Simulation summary

Task: estimate the PBE0 result for $\mathrm{v_{O}}^{×}$ in corundum-type dirhodium trioxide (40-atom simulation cell).
Answer: calculated largest energy gap near the Fermi level 1.945 eV and calculated energy separation between the highest filled and lowest empty states 1.945 eV
When undoped Rh2O3 (Rh2O3-I, corundum, R-3c) is measured, the optical gap is 1.22 eV (indirect, weak transition near 830 nm, reflectance).

Q: What does HSEsol give for HfZr2TiO8 [I-4]?
A: The calculated largest energy gap near the Fermi level is 5.027 eV and the calculated energy separation between the highest filled and lowest empty states is 5.027 eV.

Task: estimate the PBE result for $\mathrm{v_{O}}^{×}$ (site 6 of 8) in monoclinic ordered BeAl$_{1.5}$Ga$_{0.5}$O$_4$ [Pm] (42-atom simulation cell).
Answer: calculated largest energy gap near the Fermi level 3.322 eV and calculated energy separation between the highest filled and lowest empty states 3.322 eV

Q: What does revPBE give for sillimanite (Al2SiO5) [Pnma]?
A: The calculated largest energy gap near the Fermi level is 5.283 eV and the calculated energy separation between the highest filled and lowest empty states is 5.283 eV.
Measurements on it find a band gap of 9.1 eV (single crystal, XPS valence edge plus core-level electron energy loss onset).

Task: estimate the HSEsol result for $\mathrm{S_{i}}^{×}$ in trigonal ordered Hf$_{0.5}$Zr$_{0.5}$S$_2$ [P$\bar{3}$m1] (36-atom simulation cell).
Answer: calculated largest energy gap near the Fermi level 1.038 eV and calculated energy separation between the highest filled and lowest empty states 1.038 eV

Q: What does HSE06@PBE give for orthorhombic ordered Mo$_{0.75}$W$_{0.25}$S$_2$ [Imm2]?
A: The calculated largest energy gap near the Fermi level is 1.393 eV and the calculated energy separation between the highest filled and lowest empty states is 1.393 eV.

Q: What does PBE+D3(BJ) give for monoclinic SnSSe [P2$_1$/m]?
A: The calculated largest energy gap near the Fermi level is 0.614 eV and the calculated energy separation between the highest filled and lowest empty states is 0.614 eV.
In the lab, SnSSe (alloy, P-3m1) shows a band gap of 1.59 eV (nanostructure, diffuse reflectance).

Task: estimate the PBE result for trigonal ordered W$_{0.5}$Mo$_{0.5}$STe [P3m1].
Answer: calculated largest energy gap near the Fermi level 0.603 eV and calculated energy separation between the highest filled and lowest empty states 0.603 eV